First-principles data

Formula & Space group & System & Functional & Remark & Highest zone-center phonon frequency [cm⁻¹] & experiment \\
\hline
ordered Sc$_{0.5}$In$_{0.5}$N & R$\bar{3}$m & - & PBEsol & without LO-TO splitting & 582 & - \\
Rh$_{2}$Lu Laves phase & - & - & PET-OMAD-S (machine-learned potential) & without LO-TO splitting & 286 & - \\
L12 lanthanum tristannide & Pm$\bar{3}$m & - & PBEsol & without LO-TO splitting & 148 & - \\
Sc$_{2}$Si & P6$_{3}$/mmc & - & PET-OMAD-S (machine-learned potential) & without LO-TO splitting & 321 & - \\
A15 SnV$_{3}$ & Pm$\bar{3}$n & - & PBEsol & without LO-TO splitting & 264 & - \\
beta-HgS & F-43m & - & PBE & without LO-TO splitting & 151 & HgS (F-43m): highest zone-centre phonon 177 cm⁻¹ (film, optical spectra) \\
indium(III) antimonide-I & - & at 4 GPa & PBE & without LO-TO splitting & 186 & InSb (zinc blende, F-43m) at ambient pressure: highest zone-centre phonon 180 cm⁻¹ (Raman spectroscopy) \\
gray tin (tin) & - & uniaxial strain ∥ [111]: +2%, transverse dimensions constant & PBEsol & without LO-TO splitting & 178 & Sn (alpha (diamond cubic), Fd-3m): highest zone-centre phonon 196.7 cm⁻¹ (film, 300 K, Raman mapping) \\
Ga$_{2}$Hg & Fm$\bar{3}$m & - & PBEsol & without LO-TO splitting & 127 & - \\
ScInCu$_{2}$O$_{4}$ & R$\bar{3}$m & - & PBEsol & without LO-TO splitting & 731 & - \\
Ti$_{2}$TaHfN$_{4}$ & I$\bar{4}$m2 & - & PET-MAD-S 1.6 (machine-learned potential) & without LO-TO splitting & 559 & - \\
Al$_{2}$W$_{3}$HfC$_{2}$ & P3m1 & - & PET-OMat-S (machine-learned potential) & without LO-TO splitting & 657 & - \\
lithium iodide & Fm$\bar{3}$m & -1.5% (001) biaxial strain & PBEsol & without LO-TO splitting & 190 & LiI (Fm-3m): highest zone-centre phonon 144 cm⁻¹ (film, far-infrared transmission) \\
2H-SiC & P63mc & +2.4% uniaxial strain along [0001] & PBEsol & without LO-TO splitting & 790 & unstrained SiC (3-layer polytype, F-43m): highest zone-centre phonon 795 cm⁻¹ (Raman) \\
Re$_{2}$Ta & P$\bar{3}$m1 & - & PET-OMat-S (machine-learned potential) & without LO-TO splitting & 183 & - \\
tetragonal BaO2 & I4/mmm & - & PBEsol & without LO-TO splitting & 919 & highest zone-centre phonon 843 cm⁻¹ (powder, Raman) \\
half-Heusler PdScSb & - & at 1.5 GPa & PBEsol & without LO-TO splitting & 224 & - \\
strontium nitride bromide & R$\bar{3}$m & - & PBEsol & without LO-TO splitting & 373 & - \\
wurtzite zinc sulphide & - & - & PBEsol & without LO-TO splitting & 337 & ZnS (F-43m): highest zone-centre phonon 276.9 cm⁻¹ (inelastic neutron scattering at room temperature) \\
VTaTiC$_{2}$ & R3m & - & PBEsol & without LO-TO splitting & 684 & - \\
D022 titanium trialuminide & - & uniaxial strain ε = +0.8% along [001] & r2SCAN & without LO-TO splitting & 362 & - \\
rutile stannic oxide & P4$_{2}$/mnm & -3% (001) biaxial strain & PBEsol & without LO-TO splitting & 784 & unstrained SnO2 (P42/mnm): highest zone-centre phonon 781 cm⁻¹ (Raman) \\
alpha-MgLiP & - & - & WC & without LO-TO splitting & 345 & - \\
Na2O & Fm-3m & - & PBEsol & without LO-TO splitting & 281 & - \\